PET-OMAD-S (machine-learned potential) run on zinc selenide, -2.25% (110) biaxial strain finished: average volume per atom = 21.8 Å³/atom [experiment: unstrained ZnSe (F-43m): volume = 22.76 Å³/atom (diffraction)]
AM05 run on fluorite-type nickel disilicide, +3% (001) biaxial strain finished: average volume per atom = 13.2 Å³/atom [experiment: unstrained NiSi2 (Fm-3m): volume = 13.17 Å³/atom (diffraction)]
GGA-PBEsol run on rubidium hexafluoroarsenate (R-3, No. 148) finished: average volume per atom = 15.4 Å³/atom
GGA-PBE run on lead zinc sulfide (PbZnS2) (R-3m, No. 166) finished: average volume per atom = 21.4 Å³/atom
SevenNet-l3i5 (machine-learned potential) run on SiSn (Pm-3m, No. 221) finished: average volume per atom = 21.4 Å³/atom
PET-OMAD-S (machine-learned potential) run on mercury bismuth bromide (Hg2BiBr) (P3m1, No. 156) finished: average volume per atom = 31.3 Å³/atom
GGA-PBEsol run on lithium antimonate (R-3, No. 148) finished: average volume per atom = 11.4 Å³/atom [experiment: LiSbO3 (Pnna): volume = 10.78 Å³/atom (diffraction)]
r²SCAN run on Ti-Ta-Nb-Co compound TiTaNb2Co8 (R3m, No. 160), -1.5% (0001) biaxial strain finished: average volume per atom = 12.0 Å³/atom